{"formula": "Ca3RhCu", "sg": "P21/m", "case": "-0.8% biaxial strain in the (100) plane", "xc": "r2SCAN", "strain energy [meV/atom]": 0.808, "average of the two in-plane principal stresses (tension taken as positive) [GPa]": -0.579}
{"formula": "BaGe7P12", "sg": "R-3", "case": "-1% biaxial strain in the (0001) plane", "lab value": "unstrained BaGe7P12 (R-3): band gap = 1.6 eV (powder, diffuse reflectance)", "xc": "HSE06", "calculated VBM–CBM gap [eV]": 1.68}
{"formula": "KHSO3", "sg": "P-1", "xc": "LDA", "E_form [eV per atom]": -1.78}
{"formula": "Ba2SnTe3", "sg": "C2/c", "case": "+0.75% biaxial strain in the (001) plane", "xc": "B1WC", "calculated lowest direct bandgap [eV]": 2.558}
{"formula": "thortveitite-type manganese pyrovanadate", "case": "-2.4% biaxial strain in the (001) plane", "xc": "r2SCAN", "remark": "without LO-TO splitting", "maximum zone-center phonon frequency (no LO-TO splitting) [cm^-1]": 811}
{"formula": "Ag3InSnBi", "sg": "R3", "xc": "LDA", "remark": "doubtful: it includes the strain energy of another functional's geometry", "E_form [eV per atom]": 0.09}
{"formula": "Na2Sb2SeS3", "sg": "R-3m", "xc": "HSE06", "remark": "doubtful: the cell's symmetry or starting geometry may have kept it from a lower structure", "E_form [eV per atom]": -0.64}
{"formula": "FeSbTe", "sg": "P21/c", "case": "+1.5% uniaxial strain along [100]", "xc": "PBEsol", "calculated VBM–CBM gap [eV]": 0.32}
{"formula": "B2 magnesium oxide", "case": "at 16 GPa", "lab value": "MgO (Fm-3m) at ambient pressure: volume = 9.33 Å³/atom (diffraction)", "xc": "optB88-vdW", "volume [Å3/atom]": 8.6}
{"formula": "Zr2Ti2C3", "sg": "C2/m", "xc": "SCAN+rVV10", "remark": "doubtful: it includes the strain energy of another functional's geometry", "E_form [eV per atom]": -0.97}
{"formula": "Sc3TaSn2", "sg": "P-3m1", "xc": "MGGAC", "electronic DOS in a window of about ±0.2 eV centered on the Fermi energy [states/eV per atom]": 0.877}
{"formula": "BaCaAsH", "sg": "P63mc", "xc": "PBEsol", "Debye temperature from elastic wave velocities [K]": 223.9}